First-principles data

[PET-OMat-S (machine-learned potential)] Pt2Sn (P63/mmc), at a pressure of 10 GPa: V/N = 16.6 A^3/atom
[TPSS] In5GaSe6, two-dimensional crystal (remark: doubtful): ionization potential (IP) = 6.02 eV
[PBE] LiPdGa6 (P4/mmm), cell parameters taken from CePdGa6: ⟨dNN⟩ = 2.634 Å, avg. NN distance at the Li site (16 neighbors) = 3.362 Å
[r²SCAN] ordered Si2.5Ge0.5N4 (Cc), (001) in-plane biaxial strain of +1%: V/N = 10.9 A^3/atom
[bond-order (force field)] ordered CdSe0.5Te0.5 (R3m): incompressibility = 44 GPa
[SevenNet-0 (machine-learned potential)] MgCo3O4 (Cm): V/N = 12.3 A^3/atom
[r2SCAN+SOC] cubic perovskite lead metastannate: effective mass of electrons = 0.28 m_e
[LDA+U] GdNi5 (P6/mmm), uniaxial [11-20] strain of -1.5%: net magnetic moment μ = 0.99 μ_B/atom; vs experiment: unstrained GdNi5 (P6/mmm): saturation moment per atom 1.128 μB (polycrystal, 4.2 K, magnetization saturated at 9 T)
[GFN1-xTB (tight binding)] zirconium disulfide (ZrS2) (Pca21): VRH shear modulus G = 34.00 GPa, Young's modulus (Voigt–Reuss–Hill average) = 87.91 GPa, ΔE (vs. Fm-3m phase) = -80.87 meV/atom, Poisson's ratio (Hill) = 0.293, longitudinal sound velocity vl (polycrystalline) = 5.244 km/s
[r²SCAN] In3Ga3PAs5 (Pmm2), uniaxial [001] strain of +0.75%: elastic strain energy = 0.290 meV/atom, applied uniaxial stress (σ > 0 for tension) = 0.531 GPa
[PBE] thallium lead iodide (TlPbI3) (Pm-3m), at a pressure of 6 GPa: lattice parameter a = 5.872 Å, theoretical density = 6.497 g cm⁻³, ⟨dNN⟩ = 3.179 Å, minimum first-shell coordination distance d_min of I = 2.936 Å, distance from I to its farthest first-shell neighbor = 2.936 Å, dilatation ΔV/V = -20.43 %; vs experiment: TlPbI3 (Cmcm) at ambient pressure: density 6.44 g/cm³ (X-ray density from unit cell)
[PBEsol] vanadium monoselenide (VSe) (Cmcm): net magnetic moment μ = 0.00 μ_B/atom
[LDA] AlGe2TaO6 (Fm-3m), at a pressure of 4 GPa: calculated minimum direct band gap = 1.990 eV
[PBE] ordered In0.5Ga0.5N (P-4m2) (remark: doubtful: the gap is so narrow that the bands may be inverted): effective mass of electrons = 0.04 m_e
[PBEsol] ordered Mg0.75Zn0.25S (P4/mmm), at a pressure of 6 GPa: theoretical density = 3.474 g cm⁻³, ⟨dNN⟩ = 2.494 Å, minimum distance from Zn to any other atom = 2.477 Å
[PBEsol] thorium oxyselenide (ThOSe) (P4/nmm): VRH shear modulus G = 66.82 GPa, Young's modulus (Voigt–Reuss–Hill average) = 171.3 GPa, C11 = 228.8 GPa, C12 = 89.71 GPa, C13 = 96.39 GPa
[PBEsol] ordered Sc0.5Ga0.5N (P4/mmm), cell parameters taken from ScAlN2 (remark: without LO-TO splitting): highest-frequency Γ mode without LO–TO splitting = 606 cm^-1
[PBE] NaBi (P4/mmm): V/N = 29.1 A^3/atom
[LDA] CuSn3 (C2/m), at a pressure of 2 GPa: V/N = 21.7 A^3/atom
[PBE] KLaTi2O6 (Amm2), uniaxial [001] strain of +2%: V/N = 12.5 A^3/atom
[PBEsol] germanium diiodide (GeI2), two-dimensional crystal: EA = 3.74 eV
[r²SCAN] ordered W0.125Mo0.875N (P3m1): near-Fermi-level density of states (DOS, window half-width ≈ 0.4 eV) = 0.358 states/eV per atom
[PBEsol] Fe7Co4Ni3 (Pm): formation enthalpy = 0.02 eV per atom
[MS2] CaSrNF (R3m): calculated minimum direct band gap = 2.065 eV
[MACE-MPA-0 (machine-learned potential)] LaYO3 (P3m1), +1% uniaxial strain along [0001]: V/N = 15.3 A^3/atom
[rev-vdW-DF2] GaBNSb (R3m): theoretical density = 5.835 g cm⁻³, ⟨dNN⟩ = 1.859 Å, lattice parameter a = 3.495 Å, cell parameter along the c axis = 17.46 Å, B-site bond distance averaged over the first neighbor shell = 1.540 Å
[EAM (force field)] PtCoPd (Imm2): incompressibility = 253 GPa
[PBE0@PBE] BaPb2As2O8 (P1), -2% biaxial strain in the (010) plane: calculated minimum direct band gap = 5.864 eV
[GLLB-SC] SnSi5C6 (P3m1): mh* (harmonic average over directions) = 0.675 m_e
[PBE] Mg16NiAl12 (R3m): highest spin moment of any atom = 0.000 Bohr magnetons
[PBEsol] Mn2PtPd5 (P4/mmm), (110) in-plane biaxial strain of +1.6%: out-of-plane strain normal to (110) = -1.214 %
[r2SCAN+D3(BJ)] WMo2VS8 (Imm2): near-Fermi-level density of states (DOS, window half-width ≈ 0.4 eV) = 0.242 states/eV per atom